First-principles data

Crystal  Space group  Case  Theory  Remark  Result  experiment
TaV3O8  Cmmm, #65  (100) biaxial strain, ε = +0.8%  PET-OMat-S (machine-learned potential)  -  volume 11.0 Å3/atom  -
ordered Cd3As1.5P0.5  R-3m, #166  -  DFT (PBE)  doubtful: it includes the strain energy of another functional's geometry  formation energy per atom 0.10 eV per atom  -
ordered W0.5Mo0.5N  Imm2, #44  -  r2SCAN meta-GGA  -  a 2.851 Å; unit-cell parameter b 11.44 Å; cell parameter along the c axis 4.950 Å; mass density 12.66 g cm⁻³; nearest-neighbor distance averaged over all atoms 2.165 Å; minimum first-shell coordination distance d_min of Mo 2.166 Å  -
Ge2HfZrO6  P4/mmm  -  DFT (PBE)  -  formation energy per atom -2.12 eV per atom  -
W3Ag  P2/m, #10  under 7.5 GPa pressure  DFT (PBE)  -  volume 16.0 Å3/atom  -
Co3Ni4Sn4  P3m1, #156  -  SevenNet-0 (machine-learned potential)  -  formation energy per atom -0.10 eV per atom  -
rocksalt SnP  -  -  AM05  -  density of states within about 0.2 eV of the Fermi energy 0.311 states/eV per atom; average vF 14.21 10⁵ m/s  -
CoNi3Si8  Pm-3m, #221  (001) biaxial strain, ε = +0.75%  MACE-MPA-0 (machine-learned potential)  -  volume 13.3 Å3/atom  -
InGaAl2O6  R3, #146  -2% uniaxial deformation along [0001]  PET-OMAD-S (machine-learned potential)  -  volume 9.7 Å3/atom  -
LiRuN  P63mc, #186  +2.4% biaxial (0001) strain at constant perpendicular cell length  SevenNet-0 (machine-learned potential)  -  E(ε) − E(0) 8.916 meV/atom; mean in-plane normal stress in the tension-positive convention 4.661 GPa  -
Ba2NaRuO6  Fm-3m, #225  -  DFT (PBE)  without LO-TO splitting  highest phonon wavenumber at q = 0 (without LO–TO splitting) 718 1/cm  -
MgCd3Zn2O6  Cm, #8  (001) biaxial strain, ε = +1.6%  DFT (PBE)  -  a 18.67 Å; unit-cell parameter b 3.497 Å; cell parameter along the c axis 5.322 Å; mass density 5.624 g cm⁻³; nearest-neighbor distance averaged over all atoms 2.073 Å; minimum first-shell coordination distance d_min of Zn 1.977 Å  -
GaAs  -  (001) biaxial strain, ε = +2%  SevenNet-0 (machine-learned potential)  without LO-TO splitting  highest phonon wavenumber at q = 0 (without LO–TO splitting) 215 1/cm  unstrained GaAs (F-43m): highest zone-centre phonon 269 cm⁻¹ (far-infrared ellipsometry)
CrMoN2  P-3m1, #164  -  r2SCAN meta-GGA  doubtful  density of states within about 0.2 eV of the Fermi energy 0.660 states/eV per atom; average vF 4.444 10⁵ m/s  -
demicheleite-(Br) (BiSBr)  -  +3.6% uniaxial deformation along [010]  r2SCAN+D3(BJ)  -  a 8.211 Å; unit-cell parameter b 4.206 Å; cell parameter along the c axis 9.617 Å; mass density 6.419 g cm⁻³; nearest-neighbor distance averaged over all atoms 2.741 Å; minimum first-shell coordination distance d_min of S 2.594 Å  BiSBr (Pnma): a = 8.155, b = 4.064, c = 9.86 Å (powder X-ray diffraction, on the paper's own axes); unstrained BiSBr (Pnma): density 6.83 g/cm³ (298 K, X-ray)
ScTi4TaGa8  C2/m, #12  -  PET-MAD-S 1.6 (machine-learned potential)  without LO-TO splitting  highest phonon wavenumber at q = 0 (without LO–TO splitting) 330 1/cm  -